With vdW-DF-C09, we obtain for LiScO2 [No. 194] a volume of 12.5 Å³ per atom.
Calculations on HfSSe [No. 160] (uniaxially strained by +1% along [1-100]) with DFT-PBE yield a volume of 24.9 Å³ per atom.
Calculations on CuPt-ordered GaP0.5As0.5 (uniaxially strained by -1.5% along [0001]) with DFT-PBE yield a volume of 22.0 Å³ per atom.
With DFT-PBE, we obtain for TaSiC2 [No. 156] (ordering with P3m1 symmetry, 38% of pairs unlike) a volume of 12.4 Å³ per atom.
With DFT-r2SCAN, we obtain for PbAl2ZrO6 [No. 123] a volume of 10.2 Å³ per atom.
With AM05, we obtain for K2PbO3 [No. 63] a volume of 19.1 Å³ per atom. When K2PbO3 (P63/mcm) is measured, the volume is 15.87 Å³/atom (diffraction).
Calculations on ordered Ge0.25Si0.75O2 [No. 71] (pressurized to 4 GPa) with MACE-MPA-0 (machine-learned potential) yield a volume of 8.4 Å³ per atom.
Calculations on monoclinic InSe with rev-vdW-DF2 yield a volume of 26.7 Å³ per atom.
Calculations on CoNi2Si6 [No. 139] with MS2 yield a volume of 12.8 Å³ per atom.
With DFT-PBEsol, we obtain for NiCo3GeSi3 [No. 146] (pressurized to 7.5 GPa) a volume of 10.7 Å³ per atom.
With PBE+D3(BJ), we obtain for Hf3Ta2S6Se4 [No. 156] a volume of 21.3 Å³ per atom.
Calculations on Ba2ZrPbO6 [No. 123] (uniaxially strained by +2% along [001]) with SevenNet-0 (machine-learned potential) yield a volume of 16.1 Å³ per atom.